Calculated properties

AM05 gives SiC (R-3m, No. 166) (+1.6% uniaxial strain along [11-20]) a strain energy E_s of 3.766 meV/atom and a stress along the uniaxial loading direction (positive for tension) of 6.740 GPa. mBJ predicts that tetragonal PbTiO3 (remark: doubtful) has an average electron effective mass of 1.02 m₀. PET-OMAD-S (machine-learned potential) predicts that filled skutterudite LaRu4As12 (Im-3, No. 204) (remark: without LO-TO splitting) has a highest Γ-point phonon frequency of 260 1/cm. GFN1-xTB (tight binding) gives In7NP6 (Imm2, No. 44) a compression modulus of 66 GPa. PET-OMat-S+D3(BJ) (machine-learned potential) predicts that PbBi6Se10 (R-3m) has a formation energy of -0.42 eV/atom. Experimentally, NbN (Fm-3m) has a volume of 10.50 Å³/atom (diffraction). PBE predicts that delta-NbN has an average volume per atom of 10.7 A^3/atom. PBE+U gives BaCrO2 (P4/mmm) (-3% biaxial strain in the (001) plane, other dimensions held) a magnetic moment of 0.00 μB per atom. GLLB-SC gives InGa3P2As2 (Pmm2) (-0.5% biaxial strain in the (001) plane) a harmonic average of the effective mass of holes over crystal directions of 0.169 m₀.